When hexagonal-diamond Ge (P63/mmc) (-2% uniaxial strain along [1-100]) is calculated with optB88-vdW (remark: without LO-TO splitting), the highest zone-center phonon is 278 cm⁻¹. In the lab, unstrained Ge (4-layer polytype, P63/mmc) shows a highest zone-centre phonon of 299 cm⁻¹ (powder, Raman).
We ran vdW-DF-C09 on ZrTiCl4F2 (I4/mmm) and found that its magnetic moment is 0.2 μB per atom.
When Hg5Se2Te3 (R3m) (-0.75% uniaxial strain along [1-100]) is calculated with DFT-PBEsol, the calculated band gap is 0.0 eV.
When Rb₃Au₂I (Immm) is calculated with DFT (r2SCAN), the volume is 45 Å³ per atom.